Computed values

Q: What does r2SCAN give for tetragonal Ga3As2P (space group I-4m2)?
A: The cell length a is 3.958 Å and the lattice parameter c is 16.76 Å.

Task: estimate the PBEsol result for P substituting for Si (next to 1 Ge and 3 Si) in Ge2Si3 (space group Cm) (1 in 18).
Answer: cell length a 6.768 Å, b-axis length 19.50 Å, lattice parameter c 3.932 Å, mean distance between the dopant and its 4 nearest neighbours 2.363 Å and ΔV/V (per-atom volumes) -0.726 %

Task: estimate the PBE result for orthorhombic Nb2W4Mo (space group Fmm2).
Answer: cell length a 3.206 Å, b-axis length 4.541 Å, lattice parameter c 31.85 Å, ρ_calc 14.57 g cm⁻³, mean nearest-neighbour distance 2.747 Å and average bond length from Mo to its 14 closest atoms 2.958 Å

Q: What does r2SCAN give for cubic ordered Hf0.25Zr0.75C (space group Pm-3m)?
A: The cell length a is 4.694 Å.

Task: estimate the PBE result for orthorhombic ordered W0.5Mo0.5GeSi (space group Amm2).
Answer: cell length a 4.639 Å, b-axis length 4.647 Å, lattice parameter c 8.073 Å, ρ_calc 9.184 g cm⁻³, mean nearest-neighbour distance 2.646 Å and minimum interatomic distance 2.641 Å

Q: What does LDA give for MnP-type NiGe?
A: The cell length a is 5.236 Å, the b-axis length is 3.428 Å, the lattice parameter c is 5.674 Å, the ρ_calc is 8.566 g cm⁻³, the mean nearest-neighbour distance is 2.298 Å and the minimum interatomic distance is 2.298 Å.
In the lab, it shows a = 5.381, b = 3.428, c = 5.811 Å (on the paper's own axes).

Q: What does PBE give for cubic Sr2CrReO6 (space group Fm-3m) (remark: doubtful)?
A: The cell length a is 7.854 Å, the ρ_calc is 6.983 g cm⁻³, the mean nearest-neighbour distance is 2.126 Å and the average bond length from Sr to its 12 closest atoms is 2.777 Å.
In experiments on it, a = 7.815 Å (powder, X-ray diffraction).

Q: What does r2SCAN+D3(BJ) give for monoclinic ordered HfS0.5Se1.5 (space group Pm)?
A: The cell length a is 6.140 Å, the b-axis length is 3.712 Å and the lattice parameter c is 6.428 Å.

Q: What does PBE give for wurtzite GaP (space group P63mc)?
A: The cell length a is 3.880 Å, the lattice parameter c is 6.394 Å, the ρ_calc is 4.012 g cm⁻³, the mean nearest-neighbour distance is 2.381 Å and the minimum interatomic distance is 2.381 Å.
Experimentally, GaP (F-43m) has a density of 4.129 g/cm³ (300 K). Experimentally, GaP (P63mc) has a = 3.839, c = 6.34 Å (nanostructure, powder X-ray diffraction).

Q: What does r2SCAN give for Au substituting for Pt in PtCuAl2 (space group P4mm) (1 in 8)?
A: The cell length a is 2.813 Å, the lattice parameter c is 7.254 Å, the mean distance between the dopant and its 12 nearest neighbours is 2.749 Å and the ΔV/V (per-atom volumes) is 0.585 %.

Task: estimate the r2SCAN+D3(BJ) result for Sb at the S position (next to 3 Mo) in trigonal TiMoS2Te2 (space group P3m1) (substituted fraction x = 1/8).
Answer: cell length a 3.472 Å, lattice parameter c 12.98 Å, mean distance between the dopant and its 3 nearest neighbours 2.731 Å and ΔV/V (per-atom volumes) 1.872 %

Task: estimate the PBE result for Zn at the Ga position in monoclinic ordered Ga0.4Al0.6 (space group C2/m) (substituted fraction x = 1/16).
Answer: cell length a 9.668 Å, b-axis length 2.892 Å, lattice parameter c 7.060 Å, mean distance between the dopant and its 12 nearest neighbours 2.881 Å and ΔV/V (per-atom volumes) -0.428 %

Task: estimate the PBE result for TiTaC2 (space group Pmm2).
Answer: cell length a 2.813 Å, b-axis length 3.045 Å and lattice parameter c 5.278 Å

Task: estimate the PBEsol result for P at the As position in tetragonal MoAs (space group I41md) (25% P-doped, under +0.5% (001) epitaxial strain).
Answer: cell length a 3.343 Å, lattice parameter c 11.21 Å, mean distance between the dopant and its 6 nearest neighbours 2.497 Å and ΔV/V (per-atom volumes) -1.989 %

Task: estimate the LDA result for Sc2VN3 (space group P-3m1).
Answer: cell length a 3.029 Å, lattice parameter c 7.433 Å, ρ_calc 5.141 g cm⁻³, mean nearest-neighbour distance 2.126 Å and minimum interatomic distance 2.074 Å

Q: What does PBEsol give for Co at the Mn position (3-fold site) in orthorhombic Mn2RuPtP2 (space group Pmn21) (Co doping level: 12.5%)?
A: The cell length a is 3.621 Å, the b-axis length is 6.064 Å, the lattice parameter c is 7.109 Å, the mean distance between the dopant and its 3 nearest neighbours is 2.323 Å and the ΔV/V (per-atom volumes) is -0.490 %.

Task: estimate the PBEsol result for Zr at the Ta position in tetragonal ordered Ta0.5Nb0.5Ru (space group P4/mmm) (substituted fraction x = 1/8).
Answer: cell length a 3.049 Å, lattice parameter c 6.717 Å, mean distance between the dopant and its 8 nearest neighbours 2.718 Å and ΔV/V (per-atom volumes) 0.360 %

Task: estimate the PBEsol result for Ag substituting for Co in hcp Co (space group P63/mmc) (under -1.2% of biaxial strain in the (0001) plane, 2.78% Ag).
Answer: cell length a 2.425 Å, lattice parameter c 4.026 Å, mean distance between the dopant and its 12 nearest neighbours 2.500 Å and ΔV/V (per-atom volumes) 0.964 %

Q: What does rev-vdW-DF2 give for tetragonal ordered MnSe0.5Te0.5 (space group P4mm)?
A: The cell length a is 3.629 Å, the lattice parameter c is 6.096 Å, the ρ_calc is 6.546 g cm⁻³, the mean nearest-neighbour distance is 2.423 Å and the average layer spacing d_avg is 6.096 Å.

Q: What does PBEsol give for hexagonal TiWCS (space group P-6m2)?
A: The cell length a is 3.167 Å and the lattice parameter c is 11.36 Å.

Q: What does PBEsol give for Pb at the Sb position in rhombohedral Pt2Bi3Sb (space group R-3) (substituted fraction x = 1/4)?
A: The cell length a is 9.354 Å, the lattice parameter c is 11.76 Å, the mean distance between the dopant and its 4 nearest neighbours is 2.865 Å and the ΔV/V (per-atom volumes) is 0.681 %.

Task: estimate the PBE result for MnP-type NiSi (remark: doubtful: the k-mesh, or the interpolation on it, may be too coarse).
Answer: cell length a 5.145 Å, b-axis length 3.389 Å and lattice parameter c 5.607 Å
As measured, NiSi (Pnma) has a = 5.186, b = 3.331, c = 5.625 Å (powder X-ray diffraction, on the paper's own axes).

Task: estimate the PBE+D3(BJ) result for N at the S position (site 1 of 4) in orthorhombic ordered W0.25Mo0.75S2 (space group Pmm2) (substituted fraction x = 1/16).
Answer: cell length a 3.139 Å, b-axis length 12.02 Å, lattice parameter c 5.439 Å, mean distance between the dopant and its 3 nearest neighbours 2.004 Å and ΔV/V (per-atom volumes) -1.313 %

Task: estimate the PBE result for trigonal Cd3SeTe2 (space group P3m1).
Answer: cell length a 4.583 Å and lattice parameter c 11.22 Å